We ran TPSS on YLaC4 in #65 and found that its calculated bandgap energy is 0.00 eV.
When KAuH2 in R-3m is calculated with DFT-LDA (remark: doubtful: it relaxed to a cell whose proportions differ from the given one's by over 8%; without LO-TO splitting), the highest Γ-point phonon frequency is 2194 cm⁻¹.
When Y2SiSe in P4/mmm is calculated with PET-OMat-S (machine-learned potential), the bulk modulus B0 is 71 GPa.
When LiGeNO in #160 is calculated with DFT-LDA (remark: doubtful: it includes the strain energy of another functional's geometry), the formation energy from the elements is -1.42 eV atom⁻¹.
We ran GGA-PBEsol on Al3InAsSb3 in #38 and found that its bulk modulus B0 is 54 GPa.
When Zr5TiSi4 in P4/m is calculated with DFT-LDA, the density of states within about 0.2 eV of the Fermi energy is 0.839 states/eV per atom.
We ran r²SCAN on TiRu2Ta in #225 and found that its density of states within about 0.2 eV of the Fermi energy is 0.862 states/eV per atom, its average band velocity magnitude at EF is 3.358 10⁵ m/s, its polarization-averaged intraband plasma energy is 4.965 eV and its (ρλ)_avg over directions is 10.10 10⁻¹⁶ Ω m².
When Ac4SeS3Te2 in #8 is calculated with HSE (remark: doubtful), the CBM effective mass is 0.45 m_e.
We ran BLYP on RhNaRb2F6 in #225 and found that its calculated bandgap energy is 2.09 eV.
We ran GGA-PBEsol on AlGa2InSb2As2 in #8 (-1% uniaxial strain along [001]) and found that its lowest zone-center optical phonon frequency (negative if imaginary) is 43.03 cm⁻¹.
We ran r²SCAN on TaIr2Cu in I4/mmm (+1.6% biaxial strain in the (001) plane, other dimensions held) and found that its lowest zone-center optical phonon frequency (negative if imaginary) is 123.0 cm⁻¹.
When phase III KNO3 (-0.5% biaxial strain in the (10-10) plane) is calculated with CHGNet 0.3.0 (machine-learned potential), the energy difference ΔE with respect to the unstrained lattice is 0.059 meV atom⁻¹ and the ⟨σ∥⟩ (tension positive) is -0.123 GPa.
We ran WC on AgNaTe in #194 and found that its mean atomic volume is 25.6 A^3/atom.
We ran TPSS on La2AlPb in Amm2 and found that its density of states within about 0.2 eV of the Fermi energy is 1.052 states/eV per atom and its average band velocity magnitude at EF is 2.263 10⁵ m/s.
When ZB InP (-1% biaxial strain in the (110) plane) is calculated with r2SCAN0, the calculated bandgap energy is 2.48 eV. In experiments on unstrained InP (zinc blende, F-43m), the band gap is 1.34 eV (300 K).
We ran r²SCAN on MnNi5P in P4/mmm and found that its formation energy from the elements is -0.35 eV atom⁻¹.
We ran HSE on PdTe3Se2 in #10 and found that its formation energy from the elements is -0.16 eV atom⁻¹.
We ran PET-OMat-S (machine-learned potential) on FeZr3O in #221 (remark: not the ground state) and found that its lowest zone-center optical phonon frequency (negative if imaginary) is 136.4 cm⁻¹.
When Sc4N3 in Pm-3m is calculated with PET-MAD-S 1.6 (machine-learned potential), the longitudinal wave velocity of the polycrystalline aggregate is 9.446 km/s, the transverse sound velocity vt of the polycrystalline aggregate is 5.970 km/s and the Debye temperature derived from elastic moduli is 833.3 K.
We ran HSE on WTe2 in R3m and found that its calculated bandgap energy is 1.37 eV. Measurements on WTe2 (Pmn21) find a band gap of 0.07 eV (nanostructure, 1 layer, micro-focus laser ARPES at 30-40 K).
We ran r²SCAN on MgAg2GeS2Se2 in #42 (remark: without LO-TO splitting) and found that its highest Γ-point phonon frequency is 349 cm⁻¹.
We ran r²SCAN on Cu2BaO4 in #88 (remark: without LO-TO splitting) and found that its highest Γ-point phonon frequency is 675 cm⁻¹.
When SnHfGe2O8 in #8 is calculated with GGA-PBEsol, the reciprocal of the direction-averaged inverse hole effective mass is 5.892 m_e, the modulus of rigidity (Hill average) is 62.37 GPa, the aggregate Young's modulus Y (VRH) is 167.4 GPa, the Poisson's ratio (Hill) is 0.342 and the longitudinal wave velocity of the polycrystalline aggregate is 6.323 km/s.
When Al2PSb in P3m1 (-1.5% uniaxial strain along [11-20]) is calculated with r²SCAN, the lowest zone-center optical phonon frequency (negative if imaginary) is 74.96 cm⁻¹, the average κL at 300 K is 36.40 W m-1 K-1, the in-plane (⊥ c) lattice thermal conductivity at 300 K is 42.15 W m-1 K-1, the c-axis lattice thermal conductivity at 300 K is 24.90 W m-1 K-1 and the mean phonon thermal conductivity κph at 300 K, excluding phonon-isotope scattering is 37.28 W m-1 K-1.